Simulation summary

Formula  Symmetry  System  Functional  Result  experiment
orthorhombic strontium hafnium oxide  Cmcm, no. 63  (001) biaxial strain, ε = +1%  LDA  theoretical Eg^dir 3.919 eV  SrHfO3 (Pnma): band gap = 6.1 eV (film, spectroscopic ellipsometry)
monoclinic CdInGaSe2Te2  C2, no. 5  external pressure of 1 GPa  r2SCAN  static dielectric constant κ 11  -
orthorhombic Rb2PdF2I2  Pmm2, no. 25  -  GW (G₀W₀@PBEsol)  theoretical E_gap 2.7 eV  -
Hg2PtCu3  P-3m1  -  PBEsol  bulk modulus 152 GPa  -